Calculated properties

Compound; Space group; Case; Method; Remark; Result; experimental value
2H-WS2; P63/mmc; no spin; r²SCAN+rVV10; -; mean atomic volume 18.3 Å3/atom; WS2 (P63/mmc): volume 17.68 Å³/atom (diffraction)
Hf2CBi; P63/mmc, No. 194; -; r²SCAN, with faces that a learned potential relaxed and DFT didn't; -; E_form of a 5 nm particle from MLFF-relaxed slabs not re-relaxed in DFT -0.443 eV per atom; -
thallium antimony telluride; R-3m, No. 166; -; r2SCAN; -; "elastic shear modulus 20 GPa; Young modulus 50 GPa"; -
Ni16Ti7SbO32; P-43m; -; PBEsol; -; "elastic shear modulus 52 GPa; Young modulus 142 GPa"; -
Cd3TeSe2; Fdd2, No. 43; -; r²SCAN+rVV10; -; total magnetic moment per atom 0.00 Bohr magnetons per atom; -
Er2CO (24-1); C2/c, No. 15; -; r2SCAN; on (24−1), next to C and Er; E_ads(dissociated H2, adjacent fragments, r2SCAN) -0.80 eV; -
LaNbGe3; P63/mmc; (10-10) surface; r²SCAN+rVV10; -; E_vac − EF 3.97 eV; -
EuMg2Ag; Cmcm, No. 63; -; r2SCAN; -; bulk modulus B 38 GPa; -
La3InO6; Ia-3, No. 206; -; r²SCAN+rVV10; -; "mass density 6.17 g/cm³; ΔE vs. competing phases 124 meV per atom; cohesive energy of the solid 6.42 eV per atom"; -
Ni7GeAs2; Pnma, No. 62; -; r2SCAN; with most of the surface rearranged; "area-averaged γ of the equilibrium crystal shape (ECS) 1.044 J/m^2; percentage area of the main crystallographic form in the equilibrium habit 31 %; flatness of the Wulff construction 1.21; elongation of the Wulff shape 1.04; sphericity of the Wulff shape 0.92; formation energy ΔEf for a 5 nm crystallite -0.023 eV per atom"; -
CaPdCu (101); Pnma, No. 62; -; r2SCAN; -; surface energy per unit area 0.86 J/m^2; -
Ba7B4S13; C2/c, No. 15; point defect Ag_i; r²SCAN+rVV10; -; "effective volume of one added silver atom -0.4 Å^3; change in the cell's net magnetic moment due to a single silver interstitial 0.00 Bohr magnetons"; -